Calculated properties

- orthorhombic Ag2TiS2Te (space group Cmc21, no. 36): hybrid DFT (HSE06) calculated energy band gap 1.50 eV
- Ni2Mo2Si3Ge (space group P4mm): DFT (LDA) calculated energy band gap 0.00 eV
- VIn3O6 (space group R3), spins ferromagnetic: DFT-PBEsol calculated energy band gap 0.00 eV
- tetragonal Hg2GeSiP4 (space group I-4, no. 82): MS2 calculated energy band gap 1.11 eV
- orthorhombic TiV4Mo (space group Cmmm, no. 65): r2SCAN+rVV10 calculated energy band gap 0.00 eV
- Li2Ge2S3 (space group C2/m): hybrid DFT (HSE06) calculated energy band gap 1.54 eV
- Zr2Hf2PtSe10 (space group P3m1): DFT (r2SCAN) calculated energy band gap 0.38 eV
- orthorhombic InAl3As3Sb (space group Amm2, no. 38): DFT-PBEsol calculated energy band gap 0.48 eV
- rhombohedral Nb2ZnAl3 (space group R-3m, no. 166): DFT (r2SCAN) calculated energy band gap 0.00 eV
- tetragonal Fe3Co3Pt2 (space group P4mm, no. 99): DFT (r2SCAN) calculated energy band gap 0.00 eV
- tetragonal carbon dioxide (space group P42/mnm, no. 136), pressurized to 6 GPa: rVV10 calculated energy band gap 6.35 eV
- monoclinic CuAlSSe (space group C2, no. 5): DFT (r2SCAN) calculated energy band gap 1.85 eV
- 1T-niobium disulfide, pressurized to 1 GPa: rVV10 calculated energy band gap 0.00 eV [experiment: NbS2 (phase not stated) at ambient pressure: band gap 0 eV (a metal, no gap)]
- cubic perovskite lanthanum gallate: DD-r2SCANH calculated energy band gap 5.35 eV [experiment: LaGaO3 (Pnma): band gap 4.4 eV]
- C14H22Cl2Cu2N4O2 (space group P-1): r2SCAN+D3(BJ) calculated energy band gap 0.90 eV
- monoclinic bismuth selenochloride (space group P21/m, no. 11): DD-RSH-CAM calculated energy band gap 2.04 eV